Simulation summary

compound & symmetry & system & observed & theory & remark & result \\
\hline
Zn4HgO5 & I4/m & - & - & SevenNet-0 (machine-learned potential) & - & bulk modulus 126 GPa \\
LiCoCl3 & Cmc21, orthorhombic & ferromagnetic (001) planes stacked antiferromagnetically & - & PBEsol+SOC & - & largest local magnetic moment (spin contribution) 2.421 Bohr magnetons; largest single-atom μ_orb (magnitude) 0.176 Bohr magnetons \\
K2MgPbI6 & Fm-3m, cubic & - & - & DFT-r2SCAN & - & calculated energy band gap 2.5 eV \\
Pb3CdSnTe5 & R3m, rhombohedral & +1.6% (0001) biaxial strain & - & DFT-r2SCAN & - & me* 0.13 m₀ \\
Cu6Pb & R-3m, rhombohedral & - & - & DFT-r2SCAN & - & V/N 14 A^3/atom \\
Y4Al5Zn & Amm2 & +1% uniaxial strain along [100] & - & DFT-r2SCAN & - & cell parameter a 4.518 Å; cell length b 3.651 Å; cell length c 27.15 Å; ρ 4.122 g/cm3; average nearest-neighbor distance ⟨dNN⟩ 2.807 Å; shortest Al–neighbor distance in the first coordination shell 2.538 Å \\
NaInO2 & R-3m & -2.4% uniaxial strain along [1-100] & unstrained NaInO2 (R-3m): band gap = 3.9 eV (powder) & DFT-PBEsol & - & calculated min. direct gap 2.055 eV \\
Ga2Al3P5 & Cm, monoclinic & -1.5% uniaxial strain parallel to [100] & - & N12 & - & median photon energy of the optical transitions 4.797 eV \\
Y3Te2Se2 & C2/m, monoclinic & - & - & mBEEF & - & electronic DOS in a window of about ±0.2 eV centered on the Fermi energy 0.284 states/eV per atom \\
SiBi4Te7 & P-3m1, trigonal & - & - & r²SCAN+rVV10 & - & formation energy per atom -0.2 eV atom⁻¹ \\
Nb2Ti3Si4 & P21/c & - & - & DFT-PBEsol & - & calculated energy band gap 0.0 eV \\
Co3NiCu2 & P4mm, tetragonal & - & - & DFT-PBEsol & - & V/N 11 A^3/atom \\
Ba2SbAsO6 & Cm & - & - & DFT-r2SCAN & - & me* 0.38 m₀ \\
Sc2Cu2Sn & P4/mbm, tetragonal & - & - & DFT-r2SCAN & - & formation energy per atom -0.5 eV atom⁻¹ \\
GaAl4N5 & I-4, tetragonal & - & - & DFT-PBEsol & - & cell parameter a 6.958 Å; cell length c 4.402 Å; ρ 3.861 g/cm3; average nearest-neighbor distance ⟨dNN⟩ 1.899 Å; shortest Ga–neighbor distance in the first coordination shell 1.953 Å; largest Ga–ligand distance in the first coordination shell 1.953 Å \\
YRh2GeP & I4mm, tetragonal & - & - & DFT-PBEsol & - & formation energy per atom -1.1 eV atom⁻¹ \\
mercury sulfide & P63/mmc, hexagonal & - & HgS (phase not stated): formation enthalpy = -58.2 kJ/mol (298 K) & DFT (LDA) & - & formation energy per atom -0.2 eV atom⁻¹ \\
Sn3Si2 & Imma, orthorhombic & - & - & GFN1-xTB (tight binding) & without LO-TO splitting & highest phonon wavenumber at q = 0 (without LO–TO splitting) 423 1/cm \\
chalcopyrite copper gallium telluride & - & - & - & DFT-r2SCAN & - & V/N 27 A^3/atom \\
YAlO2S & P4mm, tetragonal & -3.6% (001) biaxial strain & - & TASK & - & median photon energy of the optical transitions 9.856 eV \\
GaSCl & R3m, rhombohedral & - & - & r²SCAN+D3(BJ) & - & elastic stiffness constant C33 34.76 GPa; elastic stiffness constant C44 6.54 GPa; isotropic Poisson ratio (VRH) 0.268 \\
C15 Ni2Gd & - & - & - & SevenNet-0 (machine-learned potential) & - & V/N 16 A^3/atom \\
NiWAs2 & P63/mmc, hexagonal & fixed NiWP2 cell & - & PET-OMat-S (machine-learned potential) & - & elastic stiffness constant C44 175.4 GPa; isotropic Poisson ratio (VRH) 0.348; aggregate compressional wave velocity VP 6.003 km/s; transverse wave speed cT in a polycrystalline solid 2.895 km/s; ΘD (elastic) 405.4 K \\
uranium dibismuthide & Pnma, orthorhombic & - & - & AM05 & - & net magnetic moment μ 0.7 μB per atom \\
Co2FeAl & Fm-3m, cubic & - & saturation moment per atom = 1.35 μB (polycrystal, 4.2 K, SQUID magnetometry) & WC & - & net magnetic moment μ 1.2 μB per atom \\
NpCuSbO & P4/nmm, tetragonal & shear strain of +1.8% between the [110] and [001] directions & - & CHGNet 0.3.0 (machine-learned potential) & doubtful: it relaxed to a cell whose proportions differ from the given one's by over 8% & E(ε) − E(0) 0.249 meV/atom; σ_shear 0.230 GPa \\
KAs4N3O6 & P6/mmm, hexagonal & - & a = 5.242, c = 9.486 Å (single crystal, 45 K, synchrotron single-crystal X-ray diffraction) & r²SCAN+D3(BJ) & - & cell parameter a 5.227 Å; cell length c 9.314 Å; ρ 3.592 g/cm3; average nearest-neighbor distance ⟨dNN⟩ 1.755 Å \\
Cu4SnGeTe6 & Cm & +0.5% uniaxial strain along [010] & - & DFT-r2SCAN & - & calculated energy band gap 0.0 eV \\
Bi7O5F11 & C2, monoclinic & - & a = 13.524, b = 5.529, c = 9.189 Å (293 K, powder X-ray diffraction, on the paper's own axes) & DFT-PBEsol & - & cell parameter a 13.41 Å; cell length b 5.546 Å; cell length c 9.154 Å; ρ 8.589 g/cm3; average nearest-neighbor distance ⟨dNN⟩ 2.266 Å; conventional unit cell angle β 95.75 deg \\
SnO & Pmn21 & +1.8% shear strain between [001] and [010] & - & TASK & - & reciprocal of the direction-averaged inverse hole effective mass 0.735 m₀ \\
sulfur dioxide & Aea2, orthorhombic & -2% uniaxial strain parallel to [010] & unstrained SO2 (Aea2): volume = 18.45 Å³/atom (143 K, diffraction) & rev-vdW-DF2 & - & V/N 17 A^3/atom \\
silver lanthanum tungstate & I-4, tetragonal & uniaxial [110] strain of +1.5%, laterally clamped & - & DFT-HSE06 & - & average nearest-neighbor distance ⟨dNN⟩ 1.911 Å; shortest Ag–neighbor distance in the first coordination shell 2.569 Å; largest Ag–ligand distance in the first coordination shell 2.704 Å \\